[r²SCAN+D3(BJ)] tetradymite Bi2Te2S: volume = 31.8 Å3/atom; vs measured: volume 32.29 Å³/atom (diffraction)
[SOGGA] ZnInGaS4 (I-4): volume = 21.4 Å3/atom
[rMS-RPBEl] K4SiCN4 (C2/m): volume = 22.2 Å3/atom
[GGA-PBEsol] InGa2Al2As5 (R3m): volume = 23.8 Å3/atom
[r²SCAN] W2Si3C5 (P3m1): volume = 11.4 Å3/atom
[LDA] CuAg3Si2Se6 (P1): volume = 22.5 Å3/atom
[SG4] NiAl2 (P-3m1): volume = 13.5 Å3/atom
[LDA] molybdenum dinitride (P-6m2), +1.5% biaxial strain in the (0001) plane: volume = 9.4 Å3/atom